First-principles data

Calculations on DyWO₄ (Cmmm, No. 65) with r2SCAN meta-GGA yield a largest atomic spin magnetic moment of 4.838 μ_B.
Calculations on CsNdS₂ (P6₃/mmc, No. 194) (+3% biaxial strain in the (0001) plane, other dimensions held) with HSE06 hybrid DFT yield a largest atomic spin magnetic moment of 2.997 μ_B and an average in-plane stress (σ_xx + σ_yy)/2 (tensile > 0) of 2.722 GPa.
Calculations on CrSBr (Pmmn) with HISS yield a largest atomic spin magnetic moment of 2.898 μ_B. In the lab, it shows an ordered moment of 3.09 μB (for Cr, at 1.8 K, by neutron diffraction, on a powder).
Calculations on CsOsF6 (R-3m) (on the lattice of FrOsF6) with optB86b-vdW yield a largest atomic spin magnetic moment of 2.175 μ_B.
With HSE06 hybrid DFT, we obtain for ilmenite-type MnNiO₃ a largest atomic spin magnetic moment of 2.700 μ_B. As measured, it has an ordered moment of 2.2 μB (for Mn, neutron diffraction).
With HSE06 hybrid DFT, we obtain for CuMoO4-III (P-1) (-3% biaxial strain in the (010) plane) (remark: not the ground state) a largest atomic spin magnetic moment of 0.768 μ_B, an energy relative to the unstrained structure of 12.62 meV per atom and an average in-plane stress (σ_xx + σ_yy)/2 (tensile > 0) of -6.138 GPa.
Calculations on FeTaTe3 (P21/m) with HSE12 yield a largest atomic spin magnetic moment of 3.101 μ_B.
Calculations on Ba2FeO3 (Immm) with HISS yield a largest atomic spin magnetic moment of 3.560 μ_B.
With HSE06+D3(BJ), we obtain for ZrVI₆ (P3̄1m, No. 162) (at 2 GPa) (remark: not the ground state) a largest atomic spin magnetic moment of 2.545 μ_B.
With HSE06 hybrid DFT, we obtain for Cd₂MnS₃ (P6₃mc, No. 186) (+1% biaxial strain in the (11-20) plane) (remark: not the ground state) a largest atomic spin magnetic moment of 4.539 μ_B, an energy relative to the unstrained structure of 1.279 meV per atom and an average in-plane stress (σ_xx + σ_yy)/2 (tensile > 0) of 0.841 GPa.
Calculations on MgMnTeO₆ (P312, No. 149) with PBEsol+SOC (remark: not the ground state) yield a largest atomic spin magnetic moment of 2.642 μ_B and a largest magnitude of the atomic orbital moment μ_L of 0.020 μ_B.
Calculations on Cs₂PuCl₆ (cesium hexachloroplutonate(IV)) (P3̄m1, No. 164) with DFT (PBEsol) yield a largest atomic spin magnetic moment of 3.954 μ_B.
With AM05, we obtain for Ca₅VO₆ (C2/m, No. 12) (remark: not the ground state) a largest atomic spin magnetic moment of 2.421 μ_B.
Calculations on VWO5 (P4/n) with HISS yield a largest atomic spin magnetic moment of 0.788 μ_B.
With r²SCAN+rVV10, we obtain for CdI2-type vanadium(II) iodide (P3̄m1, No. 164) a largest atomic spin magnetic moment of 2.814 μ_B.
With DFT (PBEsol), we obtain for BaNiZnF₆ (P312, No. 149) a largest atomic spin magnetic moment of 1.674 μ_B.